How well do first-principles methods describe AuBe5-type ZrNi5?

### Formation energy
| source | value | notes |
|---|---|---|
| r²SCAN | -0.302 eV/atom | calculated |
| vdW-DF-cx | -0.344 eV/atom | calculated |
| vdW-DF3-opt2 | -0.35 eV/atom | calculated |
| r2SCANh | -0.31 eV/atom | calculated |
| optB86b-vdW | -0.345 eV/atom | calculated |
| HSE | -0.326 eV/atom | calculated |
| OFR2 | -0.33 eV/atom | calculated |
| LDA | -0.359 eV/atom | calculated |
| revTPSS | -0.317 eV/atom | calculated |
| PBE0 | -0.324 eV/atom | calculated |
| SevenNet-0 (machine-learned potential) | -0.33 eV/atom | calculated |
| vdW-DF2 | -0.347 eV/atom | calculated |
| GGA-PBE | -0.331 eV/atom | calculated |
| GGA-PBEsol | -0.339 eV/atom | calculated |
| expt. | -209.9 kJ/mol, or -0.3625 eV/atom | formation enthalpy, powder, calorimetry |
| expt. | -210 kJ/mol, or -0.362 eV per atom | formation enthalpy |